Computed values

We ran r2SCAN meta-GGA on trigonal InAl2N3 [P-3m1] (+2% uniaxial strain along [1-100]) (remark: without LO-TO splitting) and found that its top zone-centre optical mode is 722 cm⁻¹. We ran PET-OMat-S (machine-learned potential) on Ti2ZrAl6 [P6/mmm] (remark: without LO-TO splitting) and found that its top zone-centre optical mode is 433 cm⁻¹. We ran PET-OMAD-S (machine-learned potential) on trigonal V5Mo [P-3m1] (remark: without LO-TO splitting) and found that its top zone-centre optical mode is 290 cm⁻¹. When In5Al3P8 [Cm] is calculated with r2SCAN meta-GGA (remark: without LO-TO splitting), the top zone-centre optical mode is 434 cm⁻¹. We ran DFT (PBEsol) on monoclinic ScSbSe3 [P2_1/m] (remark: without LO-TO splitting) and found that its top zone-centre optical mode is 273 cm⁻¹. We ran HSE06 hybrid DFT on Ta2AlC MAX phase [P6_3/mmc] (remark: without LO-TO splitting) and found that its top zone-centre optical mode is 693 cm⁻¹. Experimentally, unstrained La2CuO4 (Cmce) has a highest zone-centre phonon of 684 cm⁻¹ (10 K, infrared reflectance with Kramers-Kronig analysis). We ran PET-MAD-S 1.6 (machine-learned potential) on T′-La2CuO4 [I4/mmm] (+1% biaxial strain in the (110) plane) (remark: without LO-TO splitting) and found that its top zone-centre optical mode is 478 cm⁻¹. Experiment gives SiC (3-layer polytype, F-43m) a highest zone-centre phonon of 795 cm⁻¹ (Raman). We ran HSE06 hybrid DFT on trigonal carborundum [P3m1] (remark: without LO-TO splitting) and found that its top zone-centre optical mode is 958 cm⁻¹. We ran r2SCAN meta-GGA on monoclinic Sr2SbSnAs [P2_1/m] (remark: without LO-TO splitting) and found that its top zone-centre optical mode is 194 cm⁻¹. As measured, unstrained TiS3 (P21/m) has a highest zone-centre phonon of 559 cm⁻¹ (Ag diatomic S-S stretch, Raman). We ran PET-MAD-S 1.6+D3(BJ) (machine-learned potential) on orthorhombic titanium trisulphide [Cmcm] (-0.75% biaxial strain in the (010) plane) (remark: without LO-TO splitting) and found that its top zone-centre optical mode is 572 cm⁻¹. We ran DFT-LDA on Ti3In [I4/mmm] (-1% uniaxial strain along [001]) (remark: without LO-TO splitting) and found that its top zone-centre optical mode is 266 cm⁻¹. We ran PET-OMat-S+D3(BJ) (machine-learned potential) on trigonal KLi2LaP2 [P-3m1] (remark: without LO-TO splitting) and found that its top zone-centre optical mode is 415 cm⁻¹. We ran DFT (PBEsol) on tetragonal BaMg3La2 [P4/mmm] (-4.5% uniaxial strain along [110]) (remark: without LO-TO splitting) and found that its top zone-centre optical mode is 218 cm⁻¹. When hexagonal TiAg3 [P6_3/mmc] is calculated with r2SCAN meta-GGA (remark: doubtful; without LO-TO splitting), the top zone-centre optical mode is 204 cm⁻¹. We ran DFT (PBEsol) on trigonal Co2ZnGe2 [P-3m1] (remark: without LO-TO splitting) and found that its top zone-centre optical mode is 299 cm⁻¹. We ran DFT (PBEsol) on monoclinic YSbV2O8 [P2] (remark: without LO-TO splitting) and found that its top zone-centre optical mode is 915 cm⁻¹.